r2SCAN meta-GGA run on InAg₆Gd [Fm3̄m] finished: formation energy = 0.01 eV/atom
r2SCAN meta-GGA run on RuScMg₂O₆ [R3] finished: volume = 10.7 Å³/atom
r2SCAN meta-GGA run on Sn₂Mg₂Li₂Cs [R3̄m] finished: volume = 30.2 Å³/atom
HSE06 hybrid DFT run on table salt (NaCl) finished: computed band gap = 6.56 eV [experimental value: band gap 8.6 eV (298 K)]
r2SCAN meta-GGA run on Bi₂U₃N₂ [I4/mmm] finished: magnetic moment = 0.88 μB/atom
PBEsol+U+V run on MnS₂O₇ [C2] finished: d share of the valence-band top by PBEsol+U+V = 5 %, mean U by linear response = 7.39 eV, mean V to the ligands by linear response = 1.41 eV
r2SCAN+U+rVV10 run on TiCrRb₂Cl₆ [C2] finished: volume = 26.1 Å³/atom
r2SCAN meta-GGA run on Sr₂BN₅ [R3̄m] finished: volume = 18.2 Å³/atom
r2SCAN+D4 run on δ-aluminum oxide hydroxide [Pmn2₁] finished: formation energy = -2.52 eV/atom [experimental value: AlO(OH) (boehmite, Cmcm): formation enthalpy -1000 kJ/mol, or -2.591 eV/atom (298 K)]
r2SCAN+rVV10 run on V₂RbCsH₆ [P6̄m2], species: H2O finished: energy given off on taking up H2O = 1.45 eV per molecule, mass that the first step takes up as H2O = 14.7 %
DFT (PBE) run on CuBS₂ [Pna2₁] finished: magnetic moment = 0.00 μB/atom
HSEsol run on K2BaGeSe4 [I-42m] finished: formation energy = -1.28 eV/atom
r2SCAN meta-GGA run on beta-NaFeO2-type magnesium silicon nitride finished: computed gap's slope with the logarithm of the volume = -9.45 eV, gap's slope with pressure = 50.7 meV per GPa, computed least direct gap's slope with the logarithm of the volume = -9.88 eV
r2SCAN meta-GGA run on LiNa₂SiH₇ [C2/m] finished: magnetic moment = 0.00 μB/atom
r2SCAN meta-GGA run on WTaKO₆ [R3] finished: magnetic moment = 0.00 μB/atom
r2SCAN meta-GGA run on ZrTlSe₂ [P6₃/mmc] finished: bulk modulus = 51 GPa
DD-r2SCANH run on sodium beryllium phosphate (NaBePO₄) [I4̄] finished: excess of the least direct gap over the band gap by DD-r2SCANH = 0.09 eV
r2SCAN+rVV10 run on Mo₂W₃Te₆Cl₆ [Cm] finished: computed least direct gap = 0.87 eV
r2SCAN+rVV10 run on borane (BH₃) [P6₃/m] finished: formation energy = 0.21 eV/atom
r2SCAN meta-GGA run on MnNa₆S₄ [P6₃mc] finished: largest atomic moment = 4.12 μB, magnetisation = 0.00 T, lead of parallel spins over the best other order = -1 meV per magnetic atom
DFT (PBE) run on sodium monophosphide (NaP) [P2₁/c] finished: magnetic moment = 0.00 μB/atom
r2SCAN+rVV10 run on CuBiGdO₄ [I4mm] finished: volume = 13.3 Å³/atom
DFT (PBE) run on UB [C2/m] finished: density = 15.41 g/cm³, energy above competing phases = 47 meV/atom, cohesive energy = 6.66 eV/atom, states at Fermi level = 1.38 per eV per atom
HSE06 hybrid DFT run on Ta₄Sr₅O₁₅ [P3̄c1] finished: computed band gap = 5.01 eV [experimental value: Ta4Sr5O15 (P-3m1): band gap 4.51 eV (powder, optical absorption)]